formula	symmetry	case	functional	remark	result	experiment
Ge₂CO₂	I4̄m2	+1% biaxial strain in the (001) plane	SevenNet-l3i5+D3(BJ) (machine-learned potential)	doubtful: it relaxed to a cell whose proportions differ from the given one's by over 8%	lowest ω_opt(Γ) (< 0 if imaginary) 145.3 cm-1	-
VTaO4	P-4m2	-	PBE	doubtful	maximum local spin moment 1.841 μB	-
Ta₃VS₇Se	P3m1	-	PBE+D3(BJ)	-	cell volume per atom 18.1 Å³ per atom	-
SnSi₅	Imm2	-	BLYP	-	lowest ω_opt(Γ) (< 0 if imaginary) 100.6 cm-1	-
Cd₂Zn₂PbGeO₈	Pmm2	-	PBE	-	cell volume per atom 13.1 Å³ per atom	-
Ga3AlAs4	I-42m	+1% uniaxial strain along [100]	SCAN	-	hole effective mass (harmonic mean over directions) 0.136 m₀	-
Sc5Al2N7	C2/m	-1.5% biaxial strain in the (001) plane	PBE	-	theoretical direct gap Eg,dir 1.231 eV	-
Li2TaNbO6	R3	-	PBE	-	cell volume per atom 10.9 Å³ per atom	-
rock-salt ScSe	-	-	PBEsol	without LO-TO splitting	top zone-centre optical mode 246 cm-1	-
LiRh₃Fe₂O₈	R3m	-	PBE+U	-	cell volume per atom 11.1 Å³ per atom	-
MgTiO3	R3m	-	PBEsol	-	cell volume per atom 11.6 Å³ per atom	MgTiO3 (R-3): volume = 10.25 Å³/atom (diffraction)
NiSi	Fm3̄m	-	GFN1-xTB (tight binding)	-	cell volume per atom 14.5 Å³ per atom	NiSi (Pnma): volume = 12.09 Å³/atom (diffraction)